DFT results

DFT (r2SCAN) predicts that trigonal LiMgPt₂Al₂ (P3̄m1, No. 164) has a K0 of 128 GPa.

the spin-polarised Bethe-Salpeter equation (on G0W0's levels from HSE06) gives tetragonal CaV₄O₉ (P4/n, No. 85) an Edd (lowest exciton, BSE) of 1.55 eV.

r2SCAN+rVV10 gives tetragonal Y₂Mg₂Os (I4/mmm, No. 139) a magnetic moment of 0.00 Bohr magnetons per atom.

hybrid DFT (HSE06) gives cubic Mg₆TiO₈ (Fm3̄m, No. 225) an electron complexity factor (HSE06) of 6.2, a minimum eigenvalue of the electron effective mass tensor at the HSE06 level of 3.97 m_e, a HSE06 electron effective mass along the heaviest direction of 3.97 m_e, a minimum vertical separation between the two lowest conduction bands near the CBM (HSE06) of 0.00 eV, an assured HSE06 conduction-band complexity factor of 3.9 and an assured HSE06 electron DOS effective mass of 8.13 m_e.

r2SCAN+rVV10 gives γ-In2Se3 (P61) a magnetic moment of 0.00 Bohr magnetons per atom.

DFT (r2SCAN) gives orthorhombic Al₇Ta₁₆AsO₄₈ (Fmmm, No. 69) a magnetic moment of 0.00 Bohr magnetons per atom.

Experiment gives Ag2S (P21/c) an optical gap of 0.9 eV (assuming direct transitions, at an unstated temperature, from a Tauc plot of absorption, on a cold-rolled foil) and a band gap of 1.14 eV. hybrid DFT (HSE06) gives orthorhombic silver sulfide (Cmcm, No. 63) a calculated smallest direct gap of 2.13 eV and a calculated Eg (with SOC) of 1.69 eV.

the study of adsorption in HSE06 (starting from r2SCAN's structures) gives the (112̄0) facet of rhombohedral HgZnS₂ (R3m, No. 160) (remark: at this coverage) a hydrogen adsorption energy calculated with the HSE06 hybrid functional of 0.75 eV.

DFT (r2SCAN) predicts that Zr6CN2 (P-31m) has an elongation ratio of the Wulff shape of 1, a Wulff shape flatness of 1.04, a fractional area of the dominant set of symmetry-equivalent faces on the Wulff polyhedron of 56 %, a weighted surface energy of the Wulff shape of 1.761 J/m^2, a formation energy of a 5 nm nanoparticle of -0.894 eV per atom and a sphericity of the Wulff shape of 0.91.

an optimally tuned hybrid gives C6O3N6 (P63/m) a calculated band-gap energy of 4.98 eV.

HSEsol gives AuScO2 (P63/mmc) a formation enthalpy of -2.38 eV per atom.

r2SCAN+rVV10 gives Cu in an interstitial position (Cuᵢ) in tetragonal AgIn₃P₂Te₂ (P4̄m2, No. 115) a change in total magnetic moment of the cell on adding one Cu atom of 0.00 Bohr magnetons.

DFT (r2SCAN) gives Hf3Ru3GeSb2 (P-62m) a formation enthalpy of -0.57 eV per atom.

In experiments on Sm2O3 (C2/m), the density is 7.68 g/cm³ (monoclinic). DFT (r2SCAN) predicts that monoclinic samarium oxide has a D_calc of 7.74 g/cm^3 and an energy relative to the most stable decomposition products of 14 meV/atom.

hybrid DFT (HSE06) gives carlfriesite (CaTe₃O₈) a calculated smallest direct gap of 3.77 eV.

DFT (r2SCAN) gives a neutral La vacancy in NaLaFeH6 (F-43m) a vacancy-induced change in total magnetic moment of 3 Bohr magnetons.